DFT results

A neutral Ag vacancy in AgGeTaO5 [C2/c] (32-atom cell, from the pure elements) was studied in optPBE-vdW (remark: doubtful: it includes the strain energy of another functional's geometry), where its formation energy equals 0.68 eV.
Within HISS, triclinic La4Co3NiO10 [P-1] is found to have a magnetic moment of 0.39 μB per atom.
The (11-20) surface of Ti4CuAl3 [R3m] (7.1 Å film) was studied in optB88-vdW (remark: doubtful: it includes the strain energy of another functional's geometry), where its surface energy equals 1.72 J/m².
Within HSE06, the (100) surface of Sr2As [I4/mmm] (4.8 Å film) (remark: doubtful: it includes the strain energy of another functional's geometry) is found to have a surface energy of 0.27 J/m².
The (11-20) facet of trigonal Sc3HfC2Sb2 [P3m1] (6.7-Å-thick slab) was studied in r2SCAN, where its electron affinity equals 3.52 eV.
Within PBEsol, Ga substituting for Cd in trigonal ordered Cd0.125Zn0.875O [P3m1] (1 out of 4) is found to have a calculated gap between filled and empty levels of 0.000 eV.
HoH3O3 [P63/m] was studied in PBEsol+SOC (remark: doubtful), where its largest spin moment on one atom equals 3.753 μB and its largest orbital moment on one atom, in size equals 4.108 μB.
A neutral vacant Te site in orthorhombic BaGa2Se2Te2 [Cccm] (42-atom supercell, referenced to the pure elements) was studied in PBEsol, where its formation energy equals 2.05 eV.
Within PBEsol, Te substituting for As (6-fold site) in monoclinic WAs2 [C2/m] (1 out of 24) is found to have a substitution energy of 1.33 eV.
tetragonal Au2Zn2In [P4/mbm] was studied in SG4 (remark: doubtful: it includes the strain energy of another functional's geometry), where its formation energy equals -0.14 eV per atom.
The (001) surface of Zr8Au [I4/mmm] (8.4 Å film) was studied in MACE-MPA-0 (machine-learned potential), where its surface energy equals 1.47 J/m².
Within TASK, orthorhombic Ti2Sn [Pnma] is found to have a density of states within about 0.4 eV of the Fermi level of 0.854 states/eV per atom.
Within r2SCAN+SOC, Cd substituting for Au in Ta4AuSiC2 [P-6m2] (1 in 4) is found to have a substitution energy of 0.58 eV.
Within B1WC, Cl substituting for Br in orthorhombic Li5NBr2 [Immm] (1 out of 8) is found to have a calculated widest gap near the Fermi level of 3.252 eV and a calculated gap between filled and empty levels of 3.252 eV.
Within r2SCAN, the (10-10) facet of hexagonal MgSc2N [P63/mmc] (11.1-Å-thick slab) is found to have a density of states within about 0.2 eV of the Fermi level of 0.825 states/eV per atom.
PtNb2Se6 [C2/m] was studied in r2SCAN+D3(BJ), where its lattice constant a equals 12.55 Å, its lattice constant b equals 3.385 Å, its lattice constant c equals 10.43 Å, its density equals 7.162 g/cm³, its mean distance to the nearest neighbour equals 2.524 Å and its β of the conventional cell equals 116.6 °.
VB [Pnma] was studied in r2SCAN, where its volume equals 9.0 Å³ per atom. As measured, VB (Cmcm) has a volume of 9.43 Å³/atom (diffraction).
A neutral H interstitial in MgZn5O6 [P-4m2] (48-atom cell, from the pure elements) was studied in vdW-DF2 (remark: doubtful: it includes the strain energy of another functional's geometry), where its formation energy equals 2.06 eV.
Ga2Al2AsSb3 [Cm] was studied in rMS-RPBEl, where its calculated band gap equals 0.60 eV.
Within HSE06, a neutral vacant Ni site (14-fold site) in rhombohedral Au2Ni3Sn2 [R-3m] (28-site supercell) is found to have a density of states within about 0.4 eV of the Fermi level of 0.341 states/eV per atom.
Within HSE06, cubic V6CoRh [Pm-3] is found to have a bulk modulus of 247 GPa.
Within r2SCAN, CoRh3Pt2Al8 [Cm] is found to have a mean distance from Co to its 11 nearest neighbours of 2.604 Å and a mean distance from Rh to its 11 nearest neighbours of 2.657 Å.
The (10-10) facet of hexagonal Sc6ZnTe2 [P-62m] (13.3-Å-thick slab) was studied in r2SCAN, where its density of states within about 0.2 eV of the Fermi level equals 1.108 states/eV per atom.
The (010) facet of orthorhombic RhCoCuAl3 [Amm2] (6.2-Å-thick slab) was studied in HSE06, where its density of states within about 0.2 eV of the Fermi level equals 0.243 states/eV per atom.